Heusler Co2MnGa (+4.5% uniaxial strain along [111], other dimensions held) was studied in LAK, where its net magnetic moment μ equals 1.40 μB per atom. When unstrained Co2MnGa (L21 full Heusler (Cu2MnAl type), Fm-3m) is measured, the saturation moment per atom is 1.012 μB (magnetometry).

Within HSEsol, VSnO4 (I4_1md) is found to have a net magnetic moment μ of 0.17 μB per atom.

Within LDA (VWN), VRuPtAu (Pmmm) is found to have a net magnetic moment μ of 0.12 μB per atom.

Ti2TaVMn (Fmm2) was studied in PBEsol, where its net magnetic moment μ equals 0.02 μB per atom.

TiAg3 (P6_3/mmc) (+2% biaxial strain in the (0001) plane, other dimensions held) was studied in PBEsol, where its net magnetic moment μ equals 0.25 μB per atom.

Within HSE06, MnCr2Se4 (P-1) (-1% biaxial strain in the (001) plane) is found to have a net magnetic moment μ of 0.00 μB per atom.

Y2CoCuC (P4/mmm) (on the lattice of Y2CoPdC) was studied in r2SCAN, where its net magnetic moment μ equals 0.00 μB per atom.

Within PBEsol, CoGa2Se4 (I-42m) (-1.5% biaxial strain in the (001) plane) is found to have a net magnetic moment μ of 0.00 μB per atom.